{"compound": "Cu2Se", "space_group": "Pn-3m, No. 224", "method": "r2SCAN0", "volume [Å³ per atom]": 23, "measured": "Cu2Se (F-43m): volume 16.60 Å³/atom (diffraction)"}
{"compound": "AlIn3Sb4", "space_group": "Pm, No. 6", "method": "r2SCAN+SOC", "volume [Å³ per atom]": 34}
{"compound": "B1 CCr", "method": "LDA", "volume [Å³ per atom]": 8}
{"compound": "Cd2Hg2Mg2S5Te", "space_group": "C2, No. 5", "method": "MACE-MPA-0 (machine-learned potential)", "volume [Å³ per atom]": 27}
{"compound": "Ba2Sb", "space_group": "Fm-3m", "method": "r2SCAN+D3(BJ)", "volume [Å³ per atom]": 46}
{"compound": "CsTlSnF6", "space_group": "P312", "method": "PET-MAD-S 1.6 (machine-learned potential)", "volume [Å³ per atom]": 23}
{"compound": "Ba2SSe2", "space_group": "Cmc21, No. 36", "method": "r²SCAN", "volume [Å³ per atom]": 32}
{"compound": "S2Sb", "space_group": "C2/m, No. 12", "method": "r2SCAN+rVV10+SOC", "volume [Å³ per atom]": 23}
{"compound": "Al3As2GaN2", "space_group": "P3m1, No. 156", "method": "r²SCAN", "volume [Å³ per atom]": 16}
{"compound": "Ag2S4SiZn", "space_group": "I-4, No. 82", "system": "+1.6% uniaxial strain along [110]", "method": "PET-OMat-S (machine-learned potential)", "volume [Å³ per atom]": 21}
{"compound": "Cr2V3W7", "space_group": "Immm, No. 71", "method": "HSE12s", "volume [Å³ per atom]": 14}
{"compound": "Cl6IrNaRb2", "space_group": "Fm-3m, No. 225", "method": "GGA-PBEsol", "volume [Å³ per atom]": 26}
{"compound": "Au6CaLi2Mg3", "space_group": "Cmmm, No. 65", "method": "OFR2", "volume [Å³ per atom]": 18}
{"compound": "SSe5Sn2Te", "space_group": "Cm, No. 8", "method": "r2SCAN+D3(BJ)", "volume [Å³ per atom]": 26}
{"compound": "Ga2NP", "space_group": "R3m, No. 160", "method": "r2SCAN+SOC", "volume [Å³ per atom]": 16}
{"compound": "MoO3", "space_group": "P63, No. 173", "method": "PET-OMat-S (machine-learned potential)", "volume [Å³ per atom]": 13, "measured": "MoO3 (Pnma): volume 12.68 Å³/atom (diffraction)"}
{"compound": "BiO2Sb3Se4", "space_group": "Cm, No. 8", "method": "GGA-PBEsol", "volume [Å³ per atom]": 23}
{"compound": "Ba2H2Se", "space_group": "I4/mmm, No. 139", "method": "HISS", "volume [Å³ per atom]": 24}
{"compound": "CdO6Ta2", "space_group": "C2/m, No. 12", "method": "r2SCAN+rVV10", "volume [Å³ per atom]": 13}
{"compound": "C3S2SeY6", "space_group": "C2/m, No. 12", "method": "SevenNet-l3i5 (machine-learned potential)", "volume [Å³ per atom]": 19}
{"compound": "zinc-blende CdS", "space_group": "F-43m", "method": "WC", "volume [Å³ per atom]": 25, "measured": "volume 24.81 Å³/atom (diffraction)"}
{"compound": "Mg2CdHgZn2Te6", "space_group": "P2", "method": "HSE", "volume [Å³ per atom]": 29}
{"compound": "As2Ga4PSb", "space_group": "Amm2, No. 38", "method": "r2SCAN+rVV10", "volume [Å³ per atom]": 23}
{"compound": "cubic perovskite Cl3CsMg", "system": "at 2 GPa", "method": "r²SCAN", "volume [Å³ per atom]": 25}
{"compound": "HfMg3Y2", "space_group": "P4/mmm, No. 123", "method": "WC", "volume [Å³ per atom]": 24}
{"compound": "AuCa2Ga3", "space_group": "Cm, No. 8", "system": "-2.4% uniaxial strain along [001]", "method": "GGA-PBEsol", "volume [Å³ per atom]": 20}
{"compound": "LiSr2CuSb2", "space_group": "P-6m2", "method": "PET-MAD-S 1.6 (machine-learned potential)", "volume [Å³ per atom]": 27}
{"compound": "BeSeTe4Zn4", "space_group": "Imm2, No. 44", "system": "-1.5% biaxial strain in the (001) plane", "method": "r²SCAN", "volume [Å³ per atom]": 26}
{"compound": "IrTi", "space_group": "Pmma, No. 51", "method": "HSE", "volume [Å³ per atom]": 15, "measured": "IrTi (P4/mmm): volume 15.21 Å³/atom (diffraction)"}
{"compound": "Mg6GaAl", "space_group": "P4/mmm", "method": "mBEEF", "volume [Å³ per atom]": 20}
{"compound": "Ag3InSr2", "space_group": "Cm, No. 8", "method": "PET-OMat-S (machine-learned potential)", "volume [Å³ per atom]": 27}
{"compound": "In5As2Sb3", "space_group": "I-4m2", "method": "LDA", "volume [Å³ per atom]": 31}